Simulation summary

When Cd5OS4 in I-4m2 is calculated with r²SCAN+D3(BJ), the volume is 22.8 Å³ per atom.
When MoPt2-type VPt<sub>2</sub> (+1% biaxial strain in the (001) plane) is calculated with hybrid DFT (HSE06), the volume is 14.4 Å³ per atom. Experiment gives unstrained VPt2 (Immm) a volume of 14.39 Å³/atom (diffraction).
When MgNi<sub>3</sub>B in Pm-3m is calculated with DFT (LDA), the volume is 10.8 Å³ per atom.
We ran DFT (LDA) on Sr<sub>3</sub>HgF<sub>8</sub> in Pm-3m and found that its volume is 14.8 Å³ per atom.
When MgAuZn<sub>2</sub>Se<sub>4</sub> in I-42m (-1.2% biaxial strain in the (001) plane) is calculated with r²SCAN+SOC, the volume is 24.0 Å³ per atom.
When Pt<sub>2</sub>Cu<sub>3</sub>Ni<sub>3</sub> in Fmmm is calculated with DFT-PBEsol, the volume is 12.0 Å³ per atom.
When Nb<sub>5</sub>VMo<sub>2</sub> in C2 is calculated with DFT (r2SCAN), the volume is 16.8 Å³ per atom.
When LiAgIn<sub>2</sub>Se<sub>2</sub>S<sub>2</sub> in C2 is calculated with AM05, the volume is 25.4 Å³ per atom.
We ran r²SCAN+rVV10 on tetragonal copper nitroprusside (FeCuC<sub>5</sub>N<sub>6</sub>O) and found that its volume is 19.3 Å³ per atom.
When Li<sub>2</sub>ClBr in I-42d is calculated with SevenNet-l3i5 (machine-learned potential), the volume is 23.4 Å³ per atom.
We ran DFT (r2SCAN) on Cu<sub>2</sub>MnI<sub>4</sub> in I-42m and found that its volume is 32.2 Å³ per atom.
We ran hybrid DFT (HSE06) on In<sub>2</sub>B<sub>2</sub>AsBi<sub>3</sub> in C2 and found that its volume is 25.6 Å³ per atom.
When Sr<sub>3</sub>AsBi in Pmmn is calculated with DFT (r2SCAN), the volume is 36.5 Å³ per atom.
We ran rVV10 on YFI2 in P63/mmc and found that its volume is 28.3 Å³ per atom.
When Sc<sub>2</sub>ZnAl in P4/mmm (+1% biaxial strain in the (110) plane) is calculated with PET-OMAD-S (machine-learned potential), the volume is 18.7 Å³ per atom.
When Pb<sub>2</sub>Si in I-4m2 is calculated with PET-OMat-S (machine-learned potential), the volume is 35.0 Å³ per atom.
We ran r²SCAN+rVV10 on TaNbW<sub>2</sub>C<sub>2</sub> in Pm and found that its volume is 13.1 Å³ per atom.
When KMoCl<sub>6</sub> in R-3 is calculated with DFT-PBEsol, the volume is 28.0 Å³ per atom.
We ran BEEF-vdW on Cu<sub>2</sub>CdSiS<sub>2</sub>Te<sub>2</sub> in C2 (+2% uniaxial strain along [001]) and found that its volume is 24.5 Å³ per atom.
When Nb<sub>3</sub>Hg in Pm-3n is calculated with vdW-DF2, the volume is 19.8 Å³ per atom.
We ran HSE06+D3(BJ) on BrCl in Cm and found that its volume is 32.8 Å³ per atom.
We ran PET-OMAD-S (machine-learned potential) on Hf<sub>2</sub>In<sub>2</sub>N in R-3m (at 4 GPa) and found that its volume is 17.6 Å³ per atom.
We ran r²SCAN+D3(BJ) on Ba2ZnSeO6 in Fm-3m (+2.4% biaxial strain in the (001) plane) and found that its volume is 12.8 Å³ per atom.
When KRbSr2Bi2 in P4mm is calculated with DFT-PBEsol, the volume is 45.5 Å³ per atom.